compound & space group & system & theory & remark & result & measured \\
\hline
Zr$_{3}$La$_{4}$O$_{12}$ & R-3, no. 148 & neutral Zr vacancy (site 1 of 2), 38-atom simulation cell, with respect to the elemental phases & r²SCAN+D3(BJ)-ATM & - & ΔE$_{f}$ 17.28 eV & - \\
ScIrSn & P-62m & - & BEEF-vdW & - & density of electronic states g(E) within roughly 0.2 eV on either side of the Fermi level 0.565 states/eV per atom & - \\
NiAs-type ScTe & - & Bi-for-Sc substitution, site fraction 1/18 & r²SCAN & - & lattice parameter a 4.153 angstrom; c 7.030 angstrom; average bond length at the dopant site (6 nearest neighbors) 3.174 angstrom; volume change per atom 1.786 % & - \\
Sb$_{4}$SeTe$_{5}$ & Cm, no. 8 & neutral antisite Se on the Te sublattice (site 3 of 5), 30-atom simulation cell, with respect to the elemental phases & LDA & doubtful: it includes the strain energy of another functional's geometry & ΔE$_{f}$ -0.15 eV & - \\
AuCu3Al2 & I41/amd & (001) surface, 11.5 Å film & r²SCAN & doubtful & density of electronic states g(E) within roughly 0.2 eV on either side of the Fermi level 0.374 states/eV per atom & - \\
FeIn$_{15}$P$_{16}$ & I-43m, no. 217 & - & HSE06 & - & lattice parameter a 11.75 angstrom & - \\
3R-InAgO$_{2}$ & - & Zr-for-Ag substitution, site fraction 1/16 & r²SCAN+D3(BJ) & - & theoretical largest spacing between adjacent energy levels near the Fermi level 0.518 eV; theoretical energy separation between the highest filled and lowest empty states 0.000 eV & undoped InAgO2 (R-3m): band gap 2.0 eV \\
AuTi$_{2}$ & I4/mmm, no. 139 & neutral H interstitial, 27-atom supercell & rMS-RPBEl & - & density of electronic states g(E) within roughly 0.4 eV on either side of the Fermi level 0.751 states/eV per atom & - \\
Na$_{2}$H$_{4}$BO$_{4}$Cl & P4/nmm, no. 129 & - & r²SCAN & - & cell volume per atom 10.3 Å³ per atom & volume 10.64 Å³/atom (diffraction) \\
Rh$_{3}$YP & I4mm, no. 107 & (100) surface plane, 3.9 Å thick layer & r²SCAN & - & surface energy σ 1.74 J/m^2 & - \\
Al$_{3}$Cu$_{2}$Ir & P4/mmm, no. 123 & neutral antisite Al on the Ir sublattice, 24-atom supercell & r²SCAN & - & mean radial shift ⟨Δr⟩ of the defect's first neighbours (negative if inward) 0.028 angstrom; largest host-atom relaxation distance 0.083 angstrom & - \\
FeYGe$_{2}$ & R-3m, no. 166 & (11-20) surface plane, 8.0 Å thick layer & GGA-PBEsol & not the ground state; doubtful & vacuum work function 4.08 eV & - \\